orthorhombic ordered Ge$_{0.5}$Si$_{0.5}$O$_2$ (Cmmm), (100) face, t$_{film}$ = 12.3 Å by HSE06@PBE → electron affinity 5.0 eV
tetragonal ScHfCu$_2$ (P4/mmm), (110) face, t$_{film}$ = 9.0 Å by PBE → DOS within ~0.2 eV of E$_F$ 1.085 states/eV per atom
2H-indium monoselenide (P6$_3$/mmc), neutral V$_\text{Se}$ center, -4.5% biaxial strain in the (0001) plane, 32-atom supercell by PBE+D3(BJ) → calculated max. energy gap near E$_F$ 0.612 eV, calculated ε(lowest unoccupied) − ε(highest occupied) 0.612 eV; vs experimental value: undoped InSe (P63/mmc): band gap = 1.34 eV (single crystal, 17 K, optical absorption edge)
GaAl5As5P (Cm) by PBE → volumetric mass density 4.589 g/cm^3, mean nearest-neighbour (NN) spacing 2.599 Å, unit-cell edge length a 13.64 Å, cell length b 3.740 Å, unit cell dimension c 8.925 Å, β angle of the conventional unit cell 104.0 deg
zinc-blende Si$_{0.5}$Ge$_{0.5}$ (F$\bar{4}$3m) by PBE → volume 22 Å^3/atom
orthorhombic WSeTe (Pnnm), nanosheet, 2 layers thick by HSE06@PBE → calculated bandgap energy 1.6 eV
orthorhombic Mn$_2$CoNiP$_2$ (Pmn2$_1$), (100) face, t$_{film}$ = 6.8 Å by PBEsol → DOS within ~0.2 eV of E$_F$ 0.734 states/eV per atom, spin polarization near the Fermi level -18.06 %, maximum atom-resolved spin moment 3.170 Bohr magnetons
alpha-tin (Fd$\bar{3}$m), (111) face, 11.3 Å slab, dangling bonds saturated with H by r²SCAN → surface energy γ relative to the bulk crystal and gas-phase H$_2$ 0.407 J/m^2
monoclinic ordered In$_{0.4}$Ga$_{0.6}$As (Cm), (010) face, t$_{film}$ = 8.2 Å by HSE06 → calculated lowest direct bandgap 1.776 eV; vs experimental value: In0.4Ga0.6As (alloy, F-43m): band gap = 0.9 eV (polycrystal, direct, n-type, extrapolated to 0 K, optical absorption)
monoclinic InGa$_2$As$_3$ (Cm), neutral V$_\text{As}$ center (next to 1 Ga and 3 In), 24-atom supercell under +0.8% (10$\bar{1}$0) biaxial strain ({211} of the parent cubic lattice) by PBEsol → average outward displacement of the defect's nearest neighbors -0.182 Å, maximum host-atom displacement Δr$_{max}$ 0.342 Å
tetragonal Co$_3$Pt$_2$Ni$_2$ (I4/mmm), Ag$_\text{Pt}$ center, 10% Ag doping by PBE → unit-cell edge length a 2.656 Å, unit cell dimension c 24.69 Å, average of the 12 shortest interatomic distances from the doping site 2.691 Å, ΔV$_{atom}$/V$_{atom}$ 0.319 %
zinc-blende AlAs (F-43m), (110) surface, 16.2 Å film by HSE06 → ionization energy 5.8 eV; vs experimental value: AlAs (F-43m): ionisation energy = 6 eV
In3Ga3AsP5 (Cm) by r²SCAN → direction-averaged hole mass m$_h$ (harmonic mean) 0.188 m0
orthorhombic GaAl$_2$P$_3$ (Imm2) by r²SCAN (remark: doubtful: it includes the strain energy of another functional's geometry) → heat of formation -0.7 eV per atom
trigonal TiV$_3$Al$_2$C$_2$ (P3m1), (11$\bar{2}$0) face, t$_{film}$ = 5.8 Å by revPBE (remark: doubtful: it includes the strain energy of another functional's geometry) → surface energy γ 2.7 J/m^2
α-quartz GeO2 (P3121), (0001) surface, 13.3 Å film by PBEsol+SOC → surface energy γ 0.6 J/m^2
Fe3NiSb3As5 (Pm) by PBE → heat of formation -0.1 eV per atom
rhombohedral Cs$_4$PBr (R$\bar{3}$m), (11$\bar{2}$0) face, t$_{film}$ = 15.6 Å by PBE (remark: doubtful: the gap is so narrow that the bands may be crossed or inverted) → calculated lowest direct bandgap 0.063 eV
tetragonal zirconium oxysulfide (P4/nmm) by rSCAN → calculated bandgap energy 1.2 eV
monoclinic PdSeS (P2$_1$/c), (001) face, t$_{film}$ = 11.6 Å by PBEsol → work function 4.8 eV
tetragonal SbVO$_4$ (I$\bar{4}$m2), (100) face, t$_{film}$ = 3.9 Å by PBEsol → ionization energy 6.8 eV
HfZr3 (P63/mmc) by WC → DOS within ~0.4 eV of E$_F$ 1.032 states/eV per atom
Cu3Au-type ScPt$_3$ by PBE → unit-cell edge length a 4.003 Å, volumetric mass density 16.31 g/cm^3, mean nearest-neighbour (NN) spacing 2.831 Å, closest atom–atom distance 2.831 Å; vs experimental value: a = 3.958 Å (ordered Cu3Au type)
orthorhombic RhPtO$_4$ (Cmmm), (010) face, t$_{film}$ = 12.8 Å by PBE (remark: doubtful: it includes the strain energy of another functional's geometry) → surface energy γ 0.8 J/m^2